{"compound": "orthorhombic CuHgInTe3", "space_group": "C222_1", "method": "HSE06+D3", "volume per atom [Å³ per atom]": 30.4}
{"compound": "hexagonal NaSrAs", "space_group": "P-62m", "method": "DFT-r2SCAN", "enthalpy of formation [eV atom⁻¹]": -1.07}
{"compound": "monoclinic UH2Br2", "space_group": "C2/m", "method": "r2SCAN+rVV10", "ρ_calc [g cm⁻³]": 7.40, "energy relative to the most stable decomposition products [meV atom⁻¹]": 43, "cohesive energy per atom [eV atom⁻¹]": 3.78}
{"compound": "rhombohedral Fe5Co2", "space_group": "R-3m", "system": "(11-20) surface", "method": "DFT-r2SCAN", "remark": "on (11−20), C next to Fe, H to Co and Fe", "DFT-r2SCAN reaction barrier for CH4 dissociation starting from the free molecule and clean surface [eV]": 0.913, "r2SCAN transition-state energy for CH4 dissociation [eV]": 0.91}
{"compound": "Ca5Ga2As6", "space_group": "Pbam", "system": "(110) surface", "method": "DFT-r2SCAN", "remark": "may be polar", "γ_surf [J m-2]": 0.78}
{"compound": "zirconium carbosulfide MAX phase", "method": "DFT-r2SCAN", "bulk modulus [GPa]": 173, "lab value": "bulk modulus 186 GPa (powder, 295 K, synchrotron XRD in a diamond anvil cell to 46 GPa)"}
{"compound": "tetragonal Sr3AlHO4", "space_group": "I4/mcm", "method": "DFT-r2SCAN", "enthalpy of formation [eV atom⁻¹]": -2.77}
{"compound": "BaBi2Ta2O9", "space_group": "Cmc21", "system": "(511) surface", "method": "DFT-r2SCAN", "remark": "may be polar", "γ_surf [J m-2]": 1.10}
{"compound": "KLuMnWO6", "space_group": "P21", "method": "r2SCAN+U", "bulk modulus [GPa]": 90}
{"compound": "triclinic Y16Mo15O48Te", "space_group": "P-1", "method": "r2SCAN+U", "Debye-averaged speed of sound [km/s]": 3.62, "maximum speed of sound in any direction [km/s]": 7.33, "speed of the slowest acoustic mode in its slowest direction [km/s]": 2.98, "Zac (polycrystalline) [MRayl]": 40.4, "Cahill minimum thermal conductivity κ_min at 300 K [W/(m K)]": 1.12}
{"compound": "maricite NaNiPO4", "space_group": "Pnma", "method": "r2SCAN+U", "largest site-resolved magnetic moment [μ_B]": 1.72, "Js [T]": 0.00, "ferromagnetic stabilization energy relative to the lowest competing magnetic order [meV per magnetic atom]": -5}
{"compound": "β′-molybdenum(VI) oxide", "space_group": "P2_1/c", "method": "r2SCAN+U+rVV10", "volume per atom [Å³ per atom]": 12.8, "lab value": "volume 13.34 Å³/atom (diffraction)"}
{"compound": "A15 Zr3Sn", "space_group": "Pm-3n", "system": "(321) surface", "method": "DFT-r2SCAN", "γ_surf [J m-2]": 1.63}
{"compound": "hexagonal Zr5Al3C", "space_group": "P6_3/mcm", "method": "DFT-r2SCAN", "enthalpy of formation [eV atom⁻¹]": -0.57}
{"compound": "tetragonal Sr3CaTi4O12", "space_group": "P4/mmm", "method": "r2SCAN, harmonic", "min. optical phonon freq. at Γ (DFT-r2SCAN, neg. if imag.) [cm⁻¹]": -117, "frequency of the top phonon branch at Γ at the r2SCAN level, ignoring LO-TO splitting [cm⁻¹]": 830, "ω_min at cell-doubling q-points (r2SCAN, negative if imaginary) [cm⁻¹]": -143, "most negative vibrational frequency with the r2SCAN meta-GGA (0 if all frequencies are real) [cm⁻¹]": -143, "highest frequency in the r²SCAN phonon dispersion [cm⁻¹]": 866}
{"compound": "orthorhombic Ca3AsN", "space_group": "Pnma", "method": "r2SCANh", "enthalpy of formation [eV atom⁻¹]": -1.30}